Task: estimate the PET-MAD-S 1.6+D3(BJ) (machine-learned potential) result for ordered AlP0.2As0.6Sb0.2 (Imm2).
Answer: lowest optical phonon at the zone centre (negative if imaginary) 63.00 cm⁻¹

Q: What does HSE03 give for a sheet of Hf2 S5 Se1 Zr1?
A: The electron affinity is 5.02 eV.

Q: What does MACE-MPA-0 (machine-learned potential) give for SiGe7 (R3) (remark: doubtful)?
A: The energy of mixing from Ge and Si in the R-3 structure is 20.23 meV/atom.

Task: estimate the HSE06@PBE result for perovskite cesium calcium fluoride.
Answer: theoretical widest gap near the Fermi level 9.376 eV and theoretical gap between filled and empty levels 9.376 eV

Task: estimate the DFT-PBE result for Ir1 O4 W1 (010) (Cmmm) (6.7 Å thin film).
Answer: density of states within about 0.2 eV of the Fermi level 0.806 states/eV per atom

Q: What does DFT-HSE06 give for Pb3 S1 Se2 (001) (Immm) (19.2 Å thin film)?
A: The electron affinity is 4.05 eV.

Q: What does DFT-HSE06 give for the (11-20) surface of alpha-GeTe (R3m) (10.4 Å film)?
A: The electron affinity is 4.10 eV.
When GeTe (R3m) is measured, the electron affinity is 4.2 eV (2e+20 carriers per cm³, from Al-Al2O3-GeTe junction, tunnelling).

Q: What does DFT-r2SCAN give for a substitutional Zr impurity at the Hf site (Zr_Hf) in C4 Hf1 Nb3 (R-3m) (1 in every 4 substituted)?
A: The density of states within about 0.4 eV of the Fermi level is 0.316 states/eV per atom.

Q: What does DFT-r2SCAN give for a neutral Si-on-Co antisite (Si_Co) (6-fold site) in Co7 Si6 Zr4 (Im-3m) (34-atom simulation cell)?
A: The density of states within about 0.4 eV of the Fermi level is 0.627 states/eV per atom.

Q: What does DFT-PBE give for Ag2 Au1 Ti1 (110) (P4/mmm) (4.8 Å thin film)?
A: The density of states within about 0.2 eV of the Fermi level is 0.715 states/eV per atom, the spin polarisation near the Fermi level is 21.83 % and the largest spin moment on one atom is 1.227 μB.

Q: What does DFT-PBE give for Ge1 Ni1 Si1 (110) (F-43m) (3.9 Å thin film)?
A: The surface energy is 0.98 J/m².

Task: estimate the PBE+D3(BJ) result for As1 Br1 Sb4 Te4 (Cm) (remark: doubtful: the gap is so narrow that the bands may be inverted).
Answer: hole mass (harmonic mean over directions) 0.192 m_e

Q: What does MACE-MPA-0 (machine-learned potential) give for Al1 Cd3 Ga1 O8 Sn1 (Cm)?
A: The bulk modulus is 135 GPa.

Task: estimate the HSE03 result for Ge2 O12 Si1 Sn3 (P2) (remark: doubtful: it includes the strain energy of another functional's geometry).
Answer: energy of mixing from SnSiO4 and SnGeO4 in the P2 structure 5.095 meV/atom

Task: estimate the r2SCAN+rVV10 result for beta-zirconium nitride chloride.
Answer: mean electron effective mass 0.81 electron masses

Q: What does DFT-PBEsol give for the (11-20) surface of CdHgZn3S5 (R3m) (5.9 Å film)?
A: The theoretical band gap is 1.77 eV.

Task: estimate the DFT-r2SCAN result for the (100) surface of PbSnSTe (Pmmn) (4.4 Å film).
Answer: electron affinity 3.46 eV

Task: estimate the DFT-r2SCAN result for Ca1 Li1 N1 (010) (Pnma) (3.6 Å thin film).
Answer: mean distance to the nearest neighbour 2.029 Å, distance between the film's outermost nuclei 2.071 Å and shortest distance between two atoms 1.900 Å

Q: What does MACE-MPA-0 (machine-learned potential) give for B2 Cu2 O6 Sr1 (I4/mcm) (remark: not the ground state)?
A: The volume is 13.0 Å³ per atom.
In the lab, it shows a volume of 12.25 Å³/atom (diffraction).

Q: What does DFT-PBEsol give for a substitutional Ag impurity at the Cu site (Ag_Cu) in Al2 Cu1 Ni1 (P4/mmm) (doped with 12.5% silver)?
A: The density of states within about 0.4 eV of the Fermi level is 0.238 states/eV per atom.

Q: What does DFT-PBEsol give for the (110) surface plane of NbC (niobium carbide) (F-43m) (6.8 Å thin film)?
A: The surface energy is 2.16 J/m².
In experiments on NbC (Fm-3m), the mean surface energy is 2.35 J/m².

Q: What does vdW-DF give for a neutral vacancy on the N sublattice (V_N) (next to 1 Si) in ZnSiN2 (zinc silicon nitride) (R3m) (28-atom simulation cell)?
A: The largest spin moment on one atom is 0.233 μB.

Q: What does DFT-PBEsol give for a sheet of S4 Sn1 Ta1 (P2/m) (1L)?
A: The density of states within about 0.2 eV of the Fermi level is 0.414 states/eV per atom.

Task: estimate the DFT-PBE result for Hf1 N3 Ti1 V1 (P3m1) (remark: doubtful).
Answer: lowest optical phonon at the zone centre (negative if imaginary) 132.4 cm⁻¹